Simulation summary

With G0W0 from r2SCAN (with r2SCAN's spin-orbit coupling added), we obtain for Ba2LuAgO4 [P4/mmm] a theoretical Eg^dir (G0W0+SOC) of 3.31 eV and a theoretical energy difference between the lowest direct and fundamental quasiparticle gaps (G₀W₀ including spin–orbit coupling) of 0.38 eV.

Calculations on the (010) surface plane of ZnBe2Te3 (zinc beryllium telluride) [No. 9] with r2SCAN+rVV10 yield an E_vac − E_CBM (semilocal DFT) of 3.09 eV and a VBM depth below vacuum (semi-local functional) of 5.42 eV.

With r2SCAN, against HSE06's band edges, we obtain for Al at an interstitial site in SrMg2O3 (strontium magnesium oxide) [No. 71] a donor energy level below the bottom of the conduction band of 1.09 eV, an acceptor CTL w.r.t. VBM of 4.47 eV and a trap depth of the deepest defect level, relative to the nearest band edge of 1.54 eV.

With r2SCAN meta-GGA, we obtain for the (130) surface plane of Y2In intermetallic [No. 194] a γ_surf of 0.95 J/m2.

With r2SCAN+rVV10, we obtain for ordered Mg0.75Cd0.25S [No. 121] a ρ of 2.82 g cm⁻³, an energy relative to the most stable decomposition products of 43 meV atom⁻¹ and a cohesive energy of the solid of 3.81 eV per atom.

Calculations on Sc17Ru9Hg9 intermetallic [No. 8] with MS2 yield a ρ of 8.71 g cm⁻³ and a Fermi-level density of states of 0.47 per eV per atom.

Calculations on SrCdAl3 intermetallic [No. 107] with r2SCAN meta-GGA yield a bulk modulus B0 of 57 GPa.

Calculations on aluminum monotelluride [No. 164] with r2SCAN+rVV10 yield a bulk modulus B0 of 25 GPa.

Calculations on the (112) surface plane of Gd2Tl3Sn3 intermetallic [No. 47] with r2SCAN meta-GGA yield a γ_surf of 0.51 J/m2.

Calculations on rock-salt yttrium bismuthide [No. 225] with r2SCAN+rVV10 yield a mean atomic volume of 31.2 Å3/atom.

Calculations on the (110) surface of MgTe [F-43m] with r2SCAN+rVV10 yield a VBM depth below vacuum (semi-local functional) of 6.12 eV and an E_vac − E_CBM (semilocal DFT) of 3.03 eV.

With r2SCAN meta-GGA, we obtain for Zr2SbN2 [P63/mmc] (elements: metals) a minimum anti-site pair energy of 5.95 eV.

With r2SCAN+rVV10, we obtain for Ba4HfSb4 [P-43n] a ρ of 5.42 g cm⁻³, an energy relative to the most stable decomposition products of 5 meV atom⁻¹ and a cohesive energy of the solid of 4.15 eV per atom.

Calculations on the (131) surface plane of Ba5SrO6 (barium strontium oxide) [No. 12] with GGA-PBEsol yield a γ_surf of 0.36 J/m2.

Calculations on PaCoAs [P3m1] with r2SCAN meta-GGA yield a formation energy of -0.82 eV per atom.

With RPBE, we obtain for the (11-20) surface of CoCu3Al6 [P3m1] (remark: on (11−20), nearest to Co) an activation barrier Ea for dissociating gaseous H2 on the surface, calculated with the RPBE functional of 0.21 eV.

With r2SCAN meta-GGA, we obtain for the (101) surface of BaMg4Si3 [P4/mmm] a γ_surf of 0.81 J/m2.

With r2SCAN+rVV10, we obtain for the (011) surface plane of TiMoTc intermetallic [No. 63] a γ_surf of 3.48 J/m2.

With r2SCAN meta-GGA, we obtain for barium dititanate [No. 5] an OH adsorption free energy of 2.10 eV, an OER overpotential of 0.94 V, a ΔG(OH* → O*) of 2.17 eV and an absolute difference between 1.6 eV and the free energy change of the OH-to-O step of 0.57 eV.

Calculations on Ba3In2P4 (barium indium phosphide) [No. 15] with r2SCAN+rVV10 yield a net magnetization of 0.00 μB/atom.

With GGA-PBEsol, we obtain for Nb3Al2C (niobium aluminum carbide) [No. 213] a net magnetization of 0.00 μB/atom.

With HSE06+D3, we obtain for CdAg2SiTe4 [No. 121] a theoretical Eg of 1.24 eV.

With G0W0 from r2SCAN, we obtain for SnLi2TeO6 [No. 163] a theoretical QP gap at the G0W0 level of 5.54 eV. Experiment gives SnLi2TeO6 (Pnn2) a band gap of 4.0 eV.

Calculations on Ir16Si15P [No. 8] with r2SCAN meta-GGA yield a net magnetization of 0.00 μB/atom.